Computed values

When tin(II) telluride (Pnma, orthorhombic) is calculated with DFT-r2SCAN (remark: without LO-TO splitting), the ω_max(Γ) is 145 cm^-1.
In the lab, GeSe (gamma, hexagonal layered, P63mc) shows a highest zone-centre phonon of 269 cm⁻¹ (Raman spectroscopy). We ran rVV10 on GeSe (P3m1) (remark: without LO-TO splitting) and found that its ω_max(Γ) is 229 cm^-1.